Computed values

When TaTi2S2Se4 (P3m1) is calculated with r2SCAN meta-GGA, the calculated band gap is 0.00 eV.

When H4PbPCl3 (#146) is calculated with r2SCAN meta-GGA, the calculated band gap is 2.48 eV.

When Hg8Cd2SeS5Te4 (#8) is calculated with DFT (PBEsol), the calculated band gap is 0.00 eV.

We ran HSE12s+SOC on LaPd (P63/mmc) and found that its calculated band gap is 0.00 eV.

We ran r2SCAN meta-GGA on Zr2Nb2CN (#156) (lattice parameters set to Ta2Nb2CN values) and found that its calculated band gap is 0.00 eV.

When sodium rhenium fluoride (NaReF6) (#166) is calculated with r2SCAN meta-GGA, the calculated band gap is 0.00 eV.

We ran r²SCANh on titanium iridium rhodium arsenide (Ti4IrRh3As4) (#215) (lattice parameters set to Hf4IrRh3As4 values) and found that its calculated band gap is 1.61 eV.

When calcium manganese ruthenium silicide (CaMnRuSi2) (#119) (120° spiral magnetic order) is calculated with HSE06 hybrid DFT, the calculated band gap is 0.00 eV.

We ran GW (G0W0 from r²SCAN) on lanthanum scandium aluminum oxide (LaScAl2O6) (#164) and found that its calculated band gap is 5.36 eV.

Measurements on unstrained RuSi (P213) find a band gap of 0.31 eV (activated resistivity). When B20 ruthenium monosilicide (uniaxial strain ε = +0.8% along [110]) is calculated with HSE06 hybrid DFT, the calculated band gap is 0.72 eV.

We ran M11 on Cd4ZnSTeSe3 (#5) and found that its calculated band gap is 6.47 eV.

When cubic perovskite TlNiF3 (Pm-3m) is calculated with DFT (PBEsol), the calculated band gap is 1.06 eV.